Simulation summary

formula & symmetry & method & remark & result & lab value \\
\hline
BaCa$_{2}$Cl$_{6}$ & No. 15 & DFT-HSE06 & - & calculated smallest direct band-gap energy E$_{g}$,dir 6.38 eV & - \\
Pb$_{3}$SI$_{3}$Br & No. 11 & DFT-HSE06 & - & calculated smallest direct band-gap energy E$_{g}$,dir 2.73 eV & - \\
TmScTeS$_{2}$ & No. 44 & DFT-HSE06 & 4f levels left out & calculated smallest direct band-gap energy E$_{g}$,dir 2.48 eV & - \\
TlMoCl$_{6}$ & No. 162 & r2SCAN+U+rVV10 & - & calculated smallest direct band-gap energy E$_{g}$,dir 1.66 eV & - \\
Hf3N4 & Fd-3m & DFT-HSE06 & - & calculated smallest direct band-gap energy E$_{g}$,dir 2.10 eV & Hf3N4 (cubic (c-Hf3N4), I-43d): band gap = 1.8 eV \\
potassium fluorohafnate & No. 66 & DFT-r2SCAN & - & calculated smallest direct band-gap energy E$_{g}$,dir 7.67 eV & - \\
gallium orthophosphate & No. 5 & DFT-PBE & - & calculated smallest direct band-gap energy E$_{g}$,dir 3.84 eV & GaPO4 (P3121): band gap = 7.1 eV \\
TiO2(B) & C2/m & r2SCANh & - & calculated smallest direct band-gap energy E$_{g}$,dir 4.17 eV; crystallographic density D$_{x}$ 3.70 g/cm³; decomposition energy (negative if stable) 76 meV/atom & density = 3.73 g/cm³ (TiO2(B), monoclinic); TiO2 (anatase, I41/amd): smallest direct gap = 3.5 eV \\
NaPbI$_{3}$ & No. 161 & DFT-HSE06 & - & calculated smallest direct band-gap energy E$_{g}$,dir 2.98 eV & - \\
K$_{4}$MnSbCl$_{3}$ & No. 129 & DFT-PBE & - & calculated smallest direct band-gap energy E$_{g}$,dir 0.62 eV & - \\
triniobium octabromide & No. 156 & DFT-HSE06 & - & calculated smallest direct band-gap energy E$_{g}$,dir 1.26 eV & Nb3Br8 (layer-dimerized low-temperature phase, R-3m): optical gap = 0.37 eV (single crystal, FTIR transmission spectroscopy) \\
bismuth orthoborate & No. 5 & DFT-HSE06 & - & calculated smallest direct band-gap energy E$_{g}$,dir 4.85 eV & - \\
FrYS2 & R-3m & r2SCAN+rVV10 & - & calculated smallest direct band-gap energy E$_{g}$,dir 2.95 eV & - \\
CuBe2AlS4 & Pc & DFT-PBE & - & calculated smallest direct band-gap energy E$_{g}$,dir 2.77 eV & - \\
Ca$_{2}$Fe$_{2}$SbO$_{8}$ & No. 5 & DFT-r2SCAN & - & calculated smallest direct band-gap energy E$_{g}$,dir 1.05 eV & - \\
Na$_{3}$BrCl$_{2}$ & No. 164 & DFT-HSE06 & - & calculated smallest direct band-gap energy E$_{g}$,dir 5.47 eV; crystallographic density D$_{x}$ 2.54 g/cm³; decomposition energy (negative if stable) 5 meV/atom & - \\